First-principles data

(010)-oriented ordered GeSe0.5Te0.5 surface (No. 8), 4.0 Å thick film
functional: GW (G₀W₀@PBE)
calculated band gap: 1.7 eV

Al3PAs2 (No. 119), neutral H interstitial (H_i), 30-atom host supercell
functional: DFT-LDA
calculated largest energy gap near the Fermi level: 0.988 eV
calculated energy gap between occupied and unoccupied states: 0.000 eV

Cs2HfBrI5 (No. 107), Rb dopant on a Cs site (Rb_Cs), on 1 of 8 sublattice sites
functional: GGA-PBEsol
calculated largest energy gap near the Fermi level: 2.006 eV
calculated energy gap between occupied and unoccupied states: 2.006 eV

D019 WIr3, Sb dopant on a W site (Sb_W), Sb doping level: 25%
functional: optB86b-vdW
electronic density of states near the Fermi level (within about 0.4 eV): 0.560 states/eV per atom

Zr3VSe8 (No. 166), two-dimensional structure, 2 ML
functional: rVV10
mean nearest-neighbour (NN) spacing: 2.639 angstrom
distance between the outermost atomic planes: 9.644 angstrom
average layer-to-layer distance: 6.345 angstrom

Ga2S2Te (No. 12)
functional: DFT-LDA
electronic density of states near the Fermi level (within about 0.4 eV): 0.267 states/eV per atom

Sc3Pd2Al3Si (P31m)
functional: GGA-PBEsol
electronic density of states near the Fermi level (within about 0.4 eV): 0.487 states/eV per atom

Ta4SiSe8 (F-43m)
functional: GGA-PBEsol
heat of formation: -0.7 eV atom⁻¹

(10-10)-oriented Sr2MgS3 surface (No. 164), 14.0 Å thick film
functional: PBEsol+D3(BJ)
CBM depth below vacuum: 2.8 eV

Ta2NbMoCo12 (C2), neutral Co vacancy (site 1 of 6), 32-atom cell, from the pure elements
functional: GGA-PBEsol
defect formation energy: 2.1 eV

(010)-oriented TaV4Ga3 surface (No. 71), 10.3 Å thick film
functional: GGA-PBEsol
electronic density of states near the Fermi level (within about 0.2 eV): 0.911 states/eV per atom

MnCo2Ge (No. 139)
functional: HSE
calculated band gap: 0.0 eV
measured: MnCo2Ge (L21 Heusler, Fm-3m): band gap = 0 eV (metallic, no gap)